First-principles data

K2VMnF6 (Fm-3m) by SevenNet-0 (machine-learned potential) -> lowest optical phonon at the zone centre (negative if imaginary) -43.83 cm⁻¹
InMnSn (P4/nmm) by PBEsol+DMFT -> largest lasting moment of a d shell in the paramagnet 3.391 μB, largest instantaneous moment of a d shell 3.559 μB
SrAgIn2Ge (I4mm) by r2SCAN meta-GGA -> formation energy -0.42 eV/atom
CdZn2SSe2 (Cm), uniaxial strain ∥ [100]: +1% by r2SCAN meta-GGA -> volume 23.5 Å³/atom
AgHg2GaS4 (I-42m), +2% biaxial strain in the (001) plane, other dimensions held by HSE06 hybrid DFT -> calculated band gap 1.09 eV
V2TiMoSi4 (Pm) by MACE-MPA-0 (machine-learned potential) -> bulk modulus 146 GPa
WCo2Cu (I4/mmm), constrained to the WRh2Cu lattice by MACE-MPA-0 (machine-learned potential) -> lowest optical phonon at the zone centre (negative if imaginary) 98.51 cm⁻¹
fluorite ThO2, uniaxial strain ∥ [111]: -2.25%, transverse dimensions constant by RS-DDH -> calculated band gap 6.58 eV; vs experiment: unstrained ThO2 (fluorite (cubic), Fm-3m): band gap 5.4 eV (single crystal, spectroscopic ellipsometry)
Ge3Ga3Sb3SeS2 (P31m) by rVV10 -> shear modulus (Hill average) 18.31 GPa, Young's modulus (Hill average) 46.30 GPa, highest zone-centre vibration of the computed cell 267.8 cm⁻¹, energy of mixing from GeGaSbSe and GeGaSbS in the P3m1 structure -1.190 meV/atom, Poisson's ratio (Hill average) 0.265
Ti2Zn2NiCuAl2 (P-4m2) by LAK -> volume 14.3 Å³/atom
Cs2SiGeH6 (Pm) by PBEsol+D3 -> calculated band gap 1.93 eV
Cs2AuH5 (I4mm) by PBEsol+D3 -> volume 21.5 Å³/atom
CdSc2O4 (Fd-3m) by DFT (PBEsol) -> mean electron effective mass 0.36 m_e
VIrRh (P6_3/mmc) by HSE06 hybrid DFT -> formation energy -0.53 eV/atom
GaAlPSb (P-4m2), external pressure of 3 GPa by r2SCAN meta-GGA -> lowest optical phonon at the zone centre (negative if imaginary) 55.16 cm⁻¹, mean lattice thermal conductivity at 300 K 27.53 W/(m K), lattice thermal conductivity across the c axis at 300 K 31.56 W/(m K), lattice thermal conductivity along the c axis at 300 K 19.49 W/(m K), mean lattice thermal conductivity at 300 K with a single isotope of each element 28.36 W/(m K)
ScTi3 (Cmcm) by PET-OMat-S (machine-learned potential) -> volume 18.8 Å³/atom
Zn4S2SeTe (P3m1) by HSE06 hybrid DFT -> formation energy -0.79 eV/atom
SnS2 (I-42d) by DD-r²SCANH -> calculated smallest direct gap 3.478 eV; vs experiment: SnS2 (CdI2 type (C6), P-3m1): smallest direct gap 2.88 eV (direct transition, optical absorption)
LaCo2B2 (I4/mmm), external pressure of 12 GPa by HSE06 hybrid DFT -> density of states within about 0.2 eV of the Fermi level 0.268 states/eV per atom
Ru2CuNi (P4mm), constrained to the Ru2PtNi lattice by r2SCAN meta-GGA -> resistivity times mean free path, ρλ (in the basal plane) 5.481 10⁻¹⁶ Ω m², resistivity times mean free path, ρλ (along c) 9.796 10⁻¹⁶ Ω m²
Bi2ScAlO6 (R3), +0.75% biaxial strain in the (0001) plane by r2SCAN meta-GGA -> lattice constant a 5.604 Å, lattice constant c 13.87 Å, density 7.734 g/cm³, mean distance to the nearest neighbour 2.013 Å, shortest distance from Al to its first shell of neighbours 1.898 Å, longest distance from Al to its first shell of neighbours 1.985 Å
TaV2Mo5 (I4/mmm) by DFT (PBEsol) (remark: without LO-TO splitting) -> highest zone-center phonon frequency 282 cm-1
RhCuAl2 (Fm-3m) by DFT (PBEsol) -> lowest optical phonon at the zone centre (negative if imaginary) 134.8 cm⁻¹, electron-phonon coupling constant λ 0.535, electrons' mean free path at 300 K 9.146 nm
Ba2Sr2Li3AgAs4 (Imm2) by r2SCAN meta-GGA -> volume 25.8 Å³/atom
15R-ZnS, uniaxial strain ∥ [1-100]: -4.5% by DSH -> calculated smallest direct gap 3.896 eV; vs experiment: unstrained ZnS (zinc blende, F-43m): band gap 3.68 eV (direct, bulk)
Gd2N (R-3m) by MACE-MPA-0 (machine-learned potential) -> lowest optical phonon at the zone centre (negative if imaginary) 83.10 cm⁻¹
Y4AsBi2Sb (Cmmm) by rev-vdW-DF2 (remark: doubtful: it includes the strain energy of another functional's geometry) -> energy of mixing from Y4AsSb3 and Y4AsBi3 in the Cmmm structure 11.78 meV/atom
CaTiSb2 (R3m) by DFT (PBEsol) (remark: without LO-TO splitting) -> highest zone-center phonon frequency 229 cm-1
Pt (Fm-3m), (110) in-plane biaxial strain of +1%, no out-of-plane cell relaxation by PET-OMAD-S (machine-learned potential) -> energy relative to the unstrained cell 4.969 meV/atom, mean in-plane stress, positive in tension 5.185 GPa
CoSn2 (I4/mcm), uniaxial strain ∥ [100]: +1.2% by TM -> volume 17.7 Å³/atom; vs experiment: unstrained CoSn2 (I4/mcm): volume 18.42 Å³/atom (diffraction)
Sr2SeH2 (I4/mmm) by DFT-LDA (remark: without LO-TO splitting) -> highest zone-center phonon frequency 951 cm-1
Ba2ScAuO6 (Fm-3m) by r2SCAN meta-GGA (remark: doubtful) -> mean electron effective mass 0.54 m_e